WC run on lanthanum yttrium oxide (LaYO3) [P3m1, trigonal], at 5 GPa finished: calculated Eg (direct) = 4.330 eV
HSE06@PBE run on indium aluminum gallium sulfide (In6AlGaS8) [Amm2, orthorhombic], -1.2% isotropic strain within the (010) plane finished: calculated Eg (direct) = 1.443 eV
LDA run on In2Ga2Se3Te [P3m1] (remark: doubtful: the gap is so narrow that the bands may be crossed or inverted) finished: calculated Eg (direct) = 0.028 eV
PBE run on ZrSiO4 [P-4m2, tetragonal], in the ZrTiO4 lattice finished: calculated Eg (direct) = 1.040 eV
r2SCAN0 run on Al2MgSiO6 [P-3m1, trigonal], biaxially strained by +3% in the (0001) plane, cell otherwise fixed finished: calculated Eg (direct) = 3.404 eV
r2SCAN+rVV10 run on wurtzite CdTe, +1.6% isotropic strain within the (0001) plane finished: calculated Eg (direct) = 1.145 eV [measured: CdTe (P63mc): band gap = 1.47 eV (film, UV-Vis absorption)]
HSE06@PBE run on MoSeTe [P6_3mc, hexagonal] finished: calculated Eg (direct) = 1.769 eV
HSE06@PBE run on Li16Nb2N8O [R-3], +1.6% biaxial strain in the (0001) plane finished: calculated Eg (direct) = 4.571 eV
HSE06@PBE run on Sn3S4Se2 [P3m1, trigonal] finished: calculated Eg (direct) = 1.856 eV
PBE0@PBE run on indium aluminum phosphide (InAlP2) [R3m, rhombohedral], at 8 GPa finished: calculated Eg (direct) = 3.627 eV [measured: Al0.5In0.5P (alloy, F-43m): smallest direct gap = 2.69 eV (film, 5 K)]
HSE06 run on Pb2SSe [P4/nmm, tetragonal], strained +1.5% in shear between [100] and [001] finished: calculated Eg (direct) = 0.807 eV [measured: unstrained PbS0.5Se0.5 (alloy, Fm-3m): band gap = 0.33 eV (300 K)]
mBJ run on B4SbAs2P [P-42m, tetragonal] finished: calculated Eg (direct) = 1.542 eV
PBE0@PBE run on ZrHfCaBaO6 [I-4, tetragonal], +0.5% isotropic strain within the (100) plane finished: calculated Eg (direct) = 6.378 eV
PBE0@PBE run on Ge3Hf3N8 [Pm, monoclinic] finished: calculated Eg (direct) = 3.662 eV
HSE06@PBE run on indium oxide (In2O3) [Pnma, orthorhombic] finished: calculated Eg (direct) = 1.537 eV [measured: In2O3 (Ia-3): optical gap = 3.75 eV (undoped)]
HSE06@PBE run on ilmenite-type SnCdO3 finished: calculated Eg (direct) = 2.817 eV [measured: band gap = 3.07 eV (ilmenite)]
PBEsol run on potassium scandium hafnium oxide (KScHf2O6) [Pmm2, orthorhombic], in the KScTi2O6 lattice finished: calculated Eg (direct) = 3.785 eV
PBEsol run on Al4Ga4P7As [P3m1, trigonal], uniaxially strained by -0.5% along [0001] finished: calculated Eg (direct) = 1.157 eV
HSE06@PBE run on Al8P7As [Cm, monoclinic], biaxially strained by +2% in the (010) plane, cell otherwise fixed finished: calculated Eg (direct) = 1.197 eV
PBE run on SC16 CuBr, at 6 GPa finished: calculated Eg (direct) = 0.343 eV [measured: CuBr (zinc blende, F-43m) at ambient pressure: band gap = 2.91 eV (300 K)]
HSE06@PBE run on Mg4GeSiO8 [P3m1, trigonal] finished: calculated Eg (direct) = 5.823 eV
GFN1-xTB (tight binding) run on Si5GeN8 [Pm, monoclinic], uniaxially strained by +1.5% along [100] finished: calculated Eg (direct) = 3.968 eV
HSE06@PBE run on AlPO4 [I-4, tetragonal] finished: calculated Eg (direct) = 7.561 eV
PBE run on CuCrOS [Pm], +1.2% shear strain between [010] and [100] (remark: doubtful: the cell may not be fully relaxed) finished: calculated Eg (direct) = 0.729 eV
HSE06 run on rubidium lanthanum titanium oxide (RbLaTiO4) [I4mm, tetragonal] finished: calculated Eg (direct) = 4.131 eV
PBE0@PBE run on indium gallium telluride (InGa5Te6), 2D sheet, biaxial in-plane strain ε = +1.2% finished: calculated Eg (direct) = 2.719 eV
HSE06 run on MoS2, sheet, +0.75% uniaxial strain along a shortest lattice vector finished: calculated Eg (direct) = 2.273 eV
HSE06 run on barium gallium tin hydride (BaGaSnH) [P3m1, trigonal] finished: calculated Eg (direct) = 0.691 eV
PBE0@PBE run on hexagonal CdS, biaxially strained by +2.4% in the (0001) plane, cell otherwise fixed finished: calculated Eg (direct) = 2.694 eV [measured: unstrained CdS (P63mc): band gap = 2.4 eV (bulk)]
HSE06@PBE run on yttrium indium gallium oxide (YInGa2O6) [P-3m1, trigonal] finished: calculated Eg (direct) = 3.730 eV
B3LYP run on AlGaAsP [Pmm2, orthorhombic], at 1.5 GPa finished: calculated Eg (direct) = 2.730 eV
PBE run on BiSbS3, 2D sheet finished: calculated Eg (direct) = 1.259 eV